Simulation summary

[DFT-HSE06] Ba3SrGe2O8 (Amm2), +1.5% shear strain between [100] and [010]: calculated band gap = 4.28 eV
[DFT-HSE06] Au6InSb (No. 25): calculated band gap = 0.00 eV
[MS2] CaCu4P2 (No. 65): calculated band gap = 0.00 eV
[sX-LDA] HfPtO4 (No. 65), Cmmm starting structure: calculated band gap = 2.09 eV
[GW (G0W0@PBEsol)] Ge2H12B2N2 (No. 14), external pressure of 1 GPa: calculated band gap = 5.64 eV
[revTPSS] YIr2Si2 (No. 129), under uniaxial strain of -1.2% in the [001] direction: calculated band gap = 0.00 eV [expt.: unstrained YIr2Si2 (P4/nmm): band gap = 0 eV (a metal, no gap)]
[DFT-HSE06] V11Co (No. 71), under uniaxial strain of +1.2% in the [001] direction: calculated band gap = 0.00 eV
[HSE12s] SrTaO3 (No. 140): calculated band gap = 0.00 eV
[rVV10] CSe2 (No. 205), external pressure of 1.5 GPa: calculated band gap = 1.90 eV
[DFT-r2SCAN] LaYScAlO6 (No. 146): calculated band gap = 5.16 eV
[PBEsol+DMFT] Co2B (No. 140), under biaxial strain of +2.4% in the (001) plane, other dimensions fixed: calculated band gap = 0.00 eV [expt.: unstrained Co2B (I4/mcm): band gap = 0 eV (a metal, no gap)]
[BEEF-vdW] NiSn4 (No. 152): calculated band gap = 0.00 eV
[DFT-HSE06] La5Ag4Sn (No. 123), sheared by +3.38% between the [110] and [001] axes: calculated band gap = 0.00 eV
[DFT-r2SCAN] CsK3S2 (No. 115): calculated band gap = 2.35 eV
[AM05] MgZrRuRh (P-42m): calculated band gap = 0.00 eV
[DFT-PBEsol] Zr3Ir2Cu (No. 123), same cell size and shape as Zr3Co2Cu: calculated band gap = 0.00 eV
[WC] HfZrMo4O16 (No. 6), +0.8% (001) biaxial strain: calculated band gap = 3.09 eV
[DD-RSH-CAM] CsCuF6 (No. 148), under biaxial strain of +1.5% in the (10-10) plane, other dimensions fixed: calculated band gap = 6.21 eV
[DFT-PBEsol] Ag2NiAu (No. 123): calculated band gap = 0.00 eV
[DFT-HSE06] TiW2Ga3 (No. 65): calculated band gap = 0.00 eV
[DFT-HSE06] tetragonal TiIr, sheared by +5.4% between the [001] and [100] axes: calculated band gap = 0.00 eV [expt.: unstrained TiIr (phase not stated): band gap = 0 eV (a metal, no gap)]
[DFT (LDA)] RuNiAl (No. 156), same cell size and shape as CoNiAl: calculated band gap = 0.00 eV
[rMS-RPBEl] C4H20B4Cl2N2O6 (No. 2), under uniaxial strain of +2.4% in the [010] direction: calculated band gap = 4.20 eV
[DFT-PBEsol] Sr2Pt4AgBi3 (No. 115): calculated band gap = 0.00 eV